Calculated properties

orthorhombic B2 Fe1 Mn1 [Amm2]; r²SCAN; V/N 8 Å^3/atom
orthorhombic CaHfO3 [Pnma]; r²SCAN; V/N 13 Å^3/atom
tetragonal Cd6 Fe1 O8 [I4/mmm]; r²SCAN; V/N 13 Å^3/atom
monoclinic Fe1 Ir5 [C2/m]; r²SCAN; V/N 14 Å^3/atom
tetragonal Ca1 Co1 Rh1 Si2 [I-4m2]; r²SCAN; V/N 16 Å^3/atom
γ-LiBO2; r²SCAN; V/N 7 Å^3/atom; vs lab value: LiBO2 (P21/c): volume 9.26 Å³/atom (diffraction)
Ag2GeTeS2 [Cmc21]; r²SCAN; V/N 25 Å^3/atom
monoclinic In2 S1 Te2 [Cc]; r²SCAN; V/N 34 Å^3/atom
orthorhombic Al2 Mg1 S4 [Cccm]; r²SCAN; V/N 20 Å^3/atom; vs lab value: Al2 Mg1 S4 (Pnma): volume 19.10 Å³/atom (diffraction)
monoclinic Hf1 Mg1 Na2 O12 P2 S1 [Cc]; PBE0; V/N 13 Å^3/atom
monoclinic Ga1 Na1 O8 W2 [P2/c]; r²SCAN+U; V/N 12 Å^3/atom
monoclinic Fe1 La1 O6 Sn1 Sr1 [P2_1]; r²SCAN+U; V/N 13 Å^3/atom
cubic Fe3 Ir1 [Fm-3m]; r²SCAN; V/N 13 Å^3/atom
ScHf2Sn [Cmcm]; r²SCAN; V/N 22 Å^3/atom
TaNi9Sb2 [P4/mmm]; r²SCAN; V/N 12 Å^3/atom
MgMo2O4 [I-4m2]; r²SCAN; V/N 11 Å^3/atom
Ti3AlC [Pm-3m]; r²SCAN; V/N 14 Å^3/atom
tetragonal Bi1 O8 P2 Sc1 [I-4m2]; HSE; V/N 12 Å^3/atom
NiRh2Zn3 [P4/mmm]; r²SCAN; V/N 13 Å^3/atom
mcbirneyite (Cu3V2O8); r²SCAN+U; V/N 12 Å^3/atom; vs lab value: volume 11.98 Å³/atom (diffraction)
tetragonal In1 Na1 Te2 [I4/mcm]; HSE; V/N 32 Å^3/atom; vs lab value: volume 31.53 Å³/atom (diffraction)
cubic Ge1 Li1 Mg1 [F-43m]; r²SCAN; V/N 21 Å^3/atom
Al2SbP [I-42d]; r²SCAN+rVV10; V/N 24 Å^3/atom
Hf3NbAl2C2 [P3m1]; r²SCAN; V/N 16 Å^3/atom